Calculated properties

cubic Cd₄As₂Br₃ in Pa3̄ was studied in r2SCAN-L, where its V/N equals 29 Å³ per atom. In experiments on it, the volume is 27.95 Å³/atom (150 K, diffraction).
Within SCAN, hexagonal Mn₃Sn in P6₃/mmc is found to have a V/N of 16 Å³ per atom. Experiment gives it a volume of 15.77 Å³/atom (diffraction).
Within HSE06, monoclinic CuCd(SeO₃)₂ in P2₁/c is found to have a V/N of 15 Å³ per atom. In experiments on it, the volume is 14.13 Å³/atom (293 K, diffraction).
C15 LaRh₂ in Fd3̄m was studied in r²SCAN, where its V/N equals 19 Å³ per atom. In the lab, LaRh2 (Fd-3m) shows a volume of 18.63 Å³/atom (diffraction).
Within revPBE, marcasite-type iron diselenide in Pnnm is found to have a V/N of 17 Å³ per atom. Experiment gives it a volume of 16.52 Å³/atom (198 K, diffraction).
Within rev-vdW-DF2, double perovskite barium magnesium tungstate in Fm3̄m is found to have a V/N of 13 Å³ per atom. In experiments on it, the volume is 13.32 Å³/atom (diffraction).
Within LDA, orthorhombic MgB₄ (magnesium tetraboride) in Pnma is found to have a V/N of 9 Å³ per atom. In experiments on it, the volume is 9.04 Å³/atom (diffraction).
Within AM05, tetragonal SrFe₂As₂ (Sr-122) in I4/mmm is found to have a V/N of 17 Å³ per atom. Measurements on it find a volume of 19.04 Å³/atom (diffraction).
Within HSE06, L12 CrPt3 in Pm-3m is found to have a V/N of 15 Å³ per atom. Experimentally, it has a volume of 14.52 Å³/atom (diffraction).
Within MS2, tetragonal thallium monosulfide in I4/mcm is found to have a V/N of 26 Å³ per atom. In the lab, TlS (I4/mcm) shows a volume of 25.76 Å³/atom (diffraction).
Within PBE+D3, orthorhombic LuFeO₃ is found to have a V/N of 11 Å³ per atom. When it is measured, the volume is 10.94 Å³/atom (diffraction).
Within r²SCAN, tetragonal SrO₂ (strontium peroxide) in I4/mmm is found to have a V/N of 14 Å³ per atom. In the lab, SrO2 (I4/mmm) shows a volume of 13.76 Å³/atom (diffraction).
Within HSE06, bcc tantalum is found to have a V/N of 18 Å³ per atom. In the lab, it shows a volume of 18.01 Å³/atom (diffraction).
orthorhombic potassium cyanide in Pmmn was studied in HSE06, where its V/N equals 23 Å³ per atom.
Ni3S4 in Fd-3m was studied in revTPSS, where its V/N equals 15 Å³ per atom. Experiment gives it a volume of 15.10 Å³/atom (diffraction).
Within vdW-DF-cx, ThOSe in P4/nmm is found to have a V/N of 19 Å³ per atom. Experimentally, ThOSe (P4/nmm) has a volume of 19.10 Å³/atom (diffraction).
tetragonal Tl₆SeI₄ (thallium selenoiodide) in P4/mnc was studied in OFR2, where its V/N equals 36 Å³ per atom. In the lab, it shows a volume of 37.04 Å³/atom (diffraction).
Within SCAN, D03 trimanganese silicide is found to have a V/N of 11 Å³ per atom. In experiments on it, the volume is 11.71 Å³/atom (diffraction).
monoclinic Li₃BO₃ (lithium orthoborate) in P2₁/c was studied in r2SCAN+rVV10, where its V/N equals 8 Å³ per atom. In the lab, it shows a volume of 8.74 Å³/atom (diffraction).
rhombohedral NaInSe₂ in R3̄m was studied in HSEsol, where its V/N equals 23 Å³ per atom. In the lab, it shows a volume of 23.79 Å³/atom (diffraction).
Within PBE, chalcopyrite manganese germanium diarsenide is found to have a V/N of 24 Å³ per atom.
monoclinic CsInTe₂ in C2/c was studied in MS2, where its V/N equals 44 Å³ per atom. In the lab, it shows a volume of 42.56 Å³/atom (293 K, diffraction).
Within PBE, monoclinic LaVI₅O₁₆ in P2₁/c is found to have a V/N of 16 Å³ per atom. In the lab, it shows a volume of 15.52 Å³/atom (293 K, diffraction).
rock-salt VN in Fm-3m was studied in MS2, where its V/N equals 9 Å³ per atom. Experiment gives it a volume of 8.82 Å³/atom (293 K, diffraction).
Within PBEsol, SrTa2O6 in Pnma is found to have a V/N of 13 Å³ per atom. In the lab, it shows a volume of 13.12 Å³/atom (diffraction).
Within optB88-vdW, Cs2CuCl4 in Pnma is found to have a V/N of 32 Å³ per atom. In experiments on it, the volume is 32.85 Å³/atom (diffraction).
rock-salt niobium nitride was studied in vdW-DF2, where its V/N equals 12 Å³ per atom. When it is measured, the volume is 10.47 Å³/atom (diffraction).
cubic CoP₃ (cobalt triphosphide) in Im3̄ was studied in HSE06+D3, where its V/N equals 14 Å³ per atom. Experimentally, CoP3 (Im-3) has a volume of 14.33 Å³/atom (diffraction).
Within vdW-DF3-opt2, cubic trivanadium silicide is found to have a V/N of 13 Å³ per atom. Experimentally, it has a volume of 13.15 Å³/atom (diffraction).
Ag (silver) was studied in r2SCAN+D3, where its V/N equals 17 Å³ per atom. Measurements on it find a volume of 16.87 Å³/atom (diffraction).
B2 LuPd was studied in LAK, where its V/N equals 21 Å³ per atom. In experiments on LuPd (Pm-3m), the volume is 20.04 Å³/atom (diffraction).
zinc-blende GaP in F-43m was studied in vdW-DF3-opt2, where its V/N equals 21 Å³ per atom. Experimentally, it has a volume of 20.24 Å³/atom (diffraction).